Computed values

## Ir$_{2}$BiO$_{6}$ (space group P$\bar{3}$1m)
GGA-PBEsol results
remark: not the ground state
elastic modulus C$_{13}$: 109.3 GPa
elastic modulus C$_{33}$: 127.7 GPa
elastic modulus C$_{44}$: 74.24 GPa
maximum site-projected spin moment: 0.467 μB
isotropic Poisson ratio (VRH): 0.323
longitudinal acoustic velocity (polycrystalline average): 4.613 km s⁻¹

## Hg2SiTe4 (space group I-42m)
GGA-PBEsol results
elastic modulus C$_{13}$: 22.20 GPa
elastic modulus C$_{33}$: 33.33 GPa
elastic modulus C$_{44}$: 19.69 GPa
isotropic Poisson ratio (VRH): 0.289
longitudinal acoustic velocity (polycrystalline average): 2.517 km s⁻¹
polycrystalline shear wave velocity: 1.372 km s⁻¹

## BaVNiP2 (space group I-4m2)
r²SCAN results
elastic modulus C$_{13}$: 51.22 GPa
elastic modulus C$_{33}$: 108.7 GPa
elastic modulus C$_{44}$: 38.99 GPa
maximum site-projected spin moment: 1.267 μB
isotropic Poisson ratio (VRH): 0.259
longitudinal acoustic velocity (polycrystalline average): 5.112 km s⁻¹

## Mg2HgZnS4 (space group R3m)
HISS results
elastic modulus C$_{13}$: 44.75 GPa
elastic modulus C$_{33}$: 117.8 GPa
elastic modulus C$_{44}$: 19.86 GPa
isotropic Poisson ratio (VRH): 0.344

## HgZn$_{3}$S$_{3}$Se (space group R3m)
GGA-PBEsol results
elastic modulus C$_{13}$: 45.79 GPa
elastic modulus C$_{33}$: 128.8 GPa
elastic modulus C$_{44}$: 23.32 GPa
isotropic Poisson ratio (VRH): 0.330
longitudinal acoustic velocity (polycrystalline average): 4.340 km s⁻¹
polycrystalline shear wave velocity: 2.185 km s⁻¹

## LaFAt2 (space group R3m)
rVV10 results
elastic modulus C$_{13}$: 11.52 GPa
elastic modulus C$_{33}$: 35.77 GPa
elastic modulus C$_{44}$: 7.55 GPa
isotropic Poisson ratio (VRH): 0.300

## Ti$_{2}$CrZn (space group P4/mmm)
GGA-PBEsol results
elastic modulus C$_{13}$: 111.1 GPa
elastic modulus C$_{33}$: 173.6 GPa
elastic modulus C$_{44}$: 31.63 GPa
isotropic Poisson ratio (VRH): 0.360
longitudinal acoustic velocity (polycrystalline average): 5.710 km s⁻¹
polycrystalline shear wave velocity: 2.673 km s⁻¹

## CrPdAg$_{2}$ (space group P4/mmm)
GGA-PBEsol results
elastic modulus C$_{13}$: 112.8 GPa
elastic modulus C$_{33}$: 181.6 GPa
elastic modulus C$_{44}$: 74.57 GPa
maximum site-projected spin moment: 3.677 μB
isotropic Poisson ratio (VRH): 0.331
longitudinal acoustic velocity (polycrystalline average): 4.557 km s⁻¹

## Fe5Pt3Pd2 (space group P4/mmm)
r²SCAN results
elastic modulus C$_{13}$: 155.5 GPa
elastic modulus C$_{33}$: 295.4 GPa
elastic modulus C$_{44}$: 101.9 GPa
maximum site-projected spin moment: 3.291 μB
isotropic Poisson ratio (VRH): 0.312
longitudinal acoustic velocity (polycrystalline average): 4.939 km s⁻¹

## MnCuIn$_{2}$ (space group P4/mmm)
HSE06 results
remark: doubtful: it relaxed to a cell whose proportions differ from the given one's by over 8%
elastic modulus C$_{13}$: 44.87 GPa
elastic modulus C$_{33}$: 74.30 GPa
elastic modulus C$_{44}$: 4.52 GPa
maximum site-projected spin moment: 4.395 μB
mixing enthalpy with respect to P4/mmm MnIn and P4/mmm CuIn: 3.827 meV per atom
isotropic Poisson ratio (VRH): 0.401

## Zn$_{2}$GaPN$_{4}$ (space group I$\bar{4}$)
r²SCAN results
elastic modulus C$_{13}$: 159.7 GPa
elastic modulus C$_{33}$: 284.2 GPa
elastic modulus C$_{44}$: 155.8 GPa
isotropic Poisson ratio (VRH): 0.268
longitudinal acoustic velocity (polycrystalline average): 7.847 km s⁻¹
polycrystalline shear wave velocity: 4.419 km s⁻¹

## Fe$_{7}$Co (space group I4/mmm)
GGA-PBEsol results
elastic modulus C$_{13}$: 156.5 GPa
elastic modulus C$_{33}$: 303.7 GPa
elastic modulus C$_{44}$: 123.5 GPa
maximum site-projected spin moment: 2.394 μB
isotropic Poisson ratio (VRH): 0.290
longitudinal acoustic velocity (polycrystalline average): 6.306 km s⁻¹

## Hf$_{2}$ZrS$_{3}$Se$_{3}$ (space group P31m)
rVV10 results
elastic modulus C$_{13}$: 11.28 GPa
elastic modulus C$_{33}$: 42.70 GPa
elastic modulus C$_{44}$: 10.30 GPa
isotropic Poisson ratio (VRH): 0.239

## NbRuRhAl (space group P4mm)
GGA-PBEsol results
elastic modulus C$_{13}$: 192.3 GPa
elastic modulus C$_{33}$: 306.2 GPa
elastic modulus C$_{44}$: 110.7 GPa
isotropic Poisson ratio (VRH): 0.321
longitudinal acoustic velocity (polycrystalline average): 6.127 km s⁻¹
polycrystalline shear wave velocity: 3.148 km s⁻¹

## TiNbMo (space group P3m1)
GGA-PBEsol results
elastic modulus C$_{13}$: 154.7 GPa
elastic modulus C$_{33}$: 226.5 GPa
elastic modulus C$_{44}$: 70.32 GPa
isotropic Poisson ratio (VRH): 0.384
longitudinal acoustic velocity (polycrystalline average): 5.529 km s⁻¹
polycrystalline shear wave velocity: 2.399 km s⁻¹

## MgCd$_{2}$ZnS$_{4}$ (space group R3m)
GGA-PBEsol results
elastic modulus C$_{13}$: 44.56 GPa
elastic modulus C$_{33}$: 109.2 GPa
elastic modulus C$_{44}$: 16.74 GPa
isotropic Poisson ratio (VRH): 0.358
longitudinal acoustic velocity (polycrystalline average): 4.710 km s⁻¹
polycrystalline shear wave velocity: 2.217 km s⁻¹

## Fe5Co3Pd2 (space group P4/mmm)
GGA-PBEsol results
elastic modulus C$_{13}$: 179.8 GPa
elastic modulus C$_{33}$: 268.9 GPa
elastic modulus C$_{44}$: 123.0 GPa
maximum site-projected spin moment: 3.048 μB
isotropic Poisson ratio (VRH): 0.314
longitudinal acoustic velocity (polycrystalline average): 5.802 km s⁻¹

## Bi$_{2}$O$_{2}$BrI (space group P4mm)
rVV10 results
elastic modulus C$_{13}$: 21.78 GPa
elastic modulus C$_{33}$: 32.57 GPa
elastic modulus C$_{44}$: 14.83 GPa
isotropic Poisson ratio (VRH): 0.265

## Mn4FePtNi4 (space group P4/m)
r²SCAN results
elastic modulus C$_{13}$: 115.9 GPa
elastic modulus C$_{33}$: 230.4 GPa
elastic modulus C$_{44}$: 100.5 GPa
maximum site-projected spin moment: 3.881 μB
isotropic Poisson ratio (VRH): 0.296
longitudinal acoustic velocity (polycrystalline average): 5.352 km s⁻¹

## Co3NiO8 (space group R-3m)
rVV10 results
elastic modulus C$_{13}$: 21.66 GPa
elastic modulus C$_{33}$: 57.20 GPa
elastic modulus C$_{44}$: 4.70 GPa
maximum site-projected spin moment: 0.704 μB
isotropic Poisson ratio (VRH): 0.310

## BaGe$_{7}$P$_{12}$ (space group R$\bar{3}$)
GGA-PBEsol results
elastic modulus C$_{13}$: 18.67 GPa
elastic modulus C$_{33}$: 86.40 GPa
elastic modulus C$_{44}$: 28.59 GPa
isotropic Poisson ratio (VRH): 0.198

## KCo$_{2}$Se$_{2}$ (space group I4/mmm)
GGA-PBEsol results
elastic modulus C$_{13}$: 31.77 GPa
elastic modulus C$_{33}$: 56.37 GPa
elastic modulus C$_{44}$: 24.80 GPa
maximum site-projected spin moment: 0.776 μB
isotropic Poisson ratio (VRH): 0.256
longitudinal acoustic velocity (polycrystalline average): 3.977 km s⁻¹
lab value: ordered moment = 0.6 μB (for Co, give or take 0.1, at 3.5 K, by neutron diffraction, on a powder)

## Ti$_{2}$CrRh (space group P4/mmm)
LDA results
elastic modulus C$_{13}$: 136.9 GPa
elastic modulus C$_{33}$: 366.6 GPa
elastic modulus C$_{44}$: 69.89 GPa
isotropic Poisson ratio (VRH): 0.331
longitudinal acoustic velocity (polycrystalline average): 6.428 km s⁻¹
polycrystalline shear wave velocity: 3.234 km s⁻¹

## BaYAg$_{2}$ (space group P4/mmm)
GGA-PBEsol results
elastic modulus C$_{13}$: 31.14 GPa
elastic modulus C$_{33}$: 76.84 GPa
elastic modulus C$_{44}$: 18.52 GPa
isotropic Poisson ratio (VRH): 0.304
longitudinal acoustic velocity (polycrystalline average): 3.244 km s⁻¹
polycrystalline shear wave velocity: 1.723 km s⁻¹

## Mn$_{2}$IrN (space group P$\bar{6}$m2)
GGA-PBEsol results
elastic modulus C$_{13}$: 240.6 GPa
elastic modulus C$_{33}$: 670.6 GPa
elastic modulus C$_{44}$: 142.7 GPa
isotropic Poisson ratio (VRH): 0.279
longitudinal acoustic velocity (polycrystalline average): 6.843 km s⁻¹
polycrystalline shear wave velocity: 3.791 km s⁻¹

## Na$_{3}$GaI$_{4}$ (space group I4/mmm)
GGA-PBEsol results
elastic modulus C$_{13}$: 6.64 GPa
elastic modulus C$_{33}$: 40.39 GPa
elastic modulus C$_{44}$: 5.77 GPa
isotropic Poisson ratio (VRH): 0.283
longitudinal acoustic velocity (polycrystalline average): 2.732 km s⁻¹
polycrystalline shear wave velocity: 1.503 km s⁻¹

## B$_{5}$N$_{4}$P (space group I$\bar{4}$)
GGA-PBEsol results
elastic modulus C$_{13}$: 152.9 GPa
elastic modulus C$_{33}$: 623.6 GPa
elastic modulus C$_{44}$: 339.5 GPa
isotropic Poisson ratio (VRH): 0.140
theoretical Vickers hardness (H$_{v}$, empirical model): 44.11 GPa
longitudinal acoustic velocity (polycrystalline average): 14.37 km s⁻¹

## TaNbIn (space group I4mm)
GGA-PBEsol results
elastic modulus C$_{13}$: 102.7 GPa
elastic modulus C$_{33}$: 208.5 GPa
elastic modulus C$_{44}$: 105.7 GPa
isotropic Poisson ratio (VRH): 0.286
longitudinal acoustic velocity (polycrystalline average): 4.694 km s⁻¹
polycrystalline shear wave velocity: 2.569 km s⁻¹

## Al$_{5}$PAsSb$_{3}$ (space group R3m)
GGA-PBEsol results
elastic modulus C$_{13}$: 33.26 GPa
elastic modulus C$_{33}$: 121.0 GPa
elastic modulus C$_{44}$: 28.67 GPa
isotropic Poisson ratio (VRH): 0.272
theoretical Vickers hardness (H$_{v}$, empirical model): 4.942 GPa
longitudinal acoustic velocity (polycrystalline average): 5.197 km s⁻¹

## MgZr2N (space group R3m)
GGA-PBEsol results
elastic modulus C$_{13}$: 60.69 GPa
elastic modulus C$_{33}$: 168.8 GPa
elastic modulus C$_{44}$: 38.80 GPa
isotropic Poisson ratio (VRH): 0.278
longitudinal acoustic velocity (polycrystalline average): 5.710 km s⁻¹
polycrystalline shear wave velocity: 3.166 km s⁻¹

## Ru$_{2}$Co$_{3}$Ni (space group P3m1)
GGA-PBEsol results
elastic modulus C$_{13}$: 150.0 GPa
elastic modulus C$_{33}$: 450.9 GPa
elastic modulus C$_{44}$: 110.9 GPa
maximum site-projected spin moment: 1.721 μB
isotropic Poisson ratio (VRH): 0.288
longitudinal acoustic velocity (polycrystalline average): 6.389 km s⁻¹

## IrCo$_{4}$Ni$_{3}$ (space group P3m1)
r²SCAN results
elastic modulus C$_{13}$: 120.6 GPa
elastic modulus C$_{33}$: 401.6 GPa
elastic modulus C$_{44}$: 81.60 GPa
maximum site-projected spin moment: 1.967 μB
isotropic Poisson ratio (VRH): 0.297
longitudinal acoustic velocity (polycrystalline average): 5.770 km s⁻¹